Calculated properties

Ir4Ga5Al6 [R3]
functional: DFT (r2SCAN)
calculated energy gap: 0.16 eV

Mg$_{31}$ZnO$_{32}$ [No. 221]
functional: DD-r²SCANH with spin-orbit coupling
calculated energy gap: 8.37 eV

BaB$_4$O$_7$ [No. 18]
functional: DFT (r2SCAN)
calculated energy gap: 7.59 eV

Mg$_3$Te$_2$I$_2$ [No. 31]
functional: r²SCAN+rVV10
calculated energy gap: 2.80 eV

NaY$_3$Se$_4$ [No. 139]
functional: hybrid DFT (HSE06)
calculated energy gap: 0.00 eV

B$_{25}$C$_6$N$_{25}$ [No. 6]
functional: hybrid DFT (HSE06)
calculated energy gap: 3.50 eV

FrMgF$_3$ [No. 221]
functional: hybrid DFT (HSE06)
calculated energy gap: 7.78 eV

Ca$_3$Si$_8$P$_{14}$ [No. 14]
functional: hybrid DFT (HSE06)
calculated energy gap: 1.51 eV

SiTe$_2$ [No. 122]
functional: G0W0 with spin-orbit coupling
calculated energy gap: 1.97 eV

BeGeP$_2$ [No. 26]
functional: TASK
calculated energy gap: 0.96 eV

Mn$_2$AsF [No. 24]
functional: hybrid DFT (HSE06)
calculated energy gap: 0.53 eV

Ba$_3$Y$_4$O$_9$ [No. 167]
functional: DD-RSH-CAM with spin-orbit coupling
calculated energy gap: 6.59 eV
lab value: Ba3Y4O9 (R3): band gap = 5.59 eV (powder, diffuse reflectance)

CuV$_2$O$_6$ [No. 2]
functional: r²SCANh
calculated energy gap: 2.77 eV

Ba$_3$PbTe$_4$ [No. 63]
functional: hybrid DFT (HSE06)
calculated energy gap: 2.27 eV

CsAlTe$_2$ [No. 122]
functional: r²SCAN+rVV10
calculated energy gap: 2.69 eV

SrAc2H4S2 [I4/mmm]
functional: DFT (r2SCAN)
calculated energy gap: 1.72 eV

MgZnSc$_3$SbS$_8$ [No. 11]
functional: hybrid DFT (HSE06)
calculated energy gap: 2.13 eV

RuIn$_2$ [No. 70]
functional: hybrid DFT (HSE06)
calculated energy gap: 0.00 eV

OsIr3Al4 [Im-3m]
functional: DFT (r2SCAN)
calculated energy gap: 0.00 eV

Sc$_2$TeS$_2$ [No. 71]
functional: HSE06+D3
calculated energy gap: 1.37 eV

Ca$_3$YGe$_2$SbTeO$_{14}$ [No. 53]
functional: hybrid DFT (HSE06)
calculated energy gap: 4.11 eV

MgBeS$_2$ [No. 33]
functional: DD-r²SCANH
calculated energy gap: 6.03 eV

Cu4CoTa3O12 [R3]
functional: r²SCAN+U
calculated energy gap: 1.08 eV

La$_6$Ag$_3$ZnIn$_3$Se$_{16}$ [No. 161]
functional: r²SCANh
calculated energy gap: 2.73 eV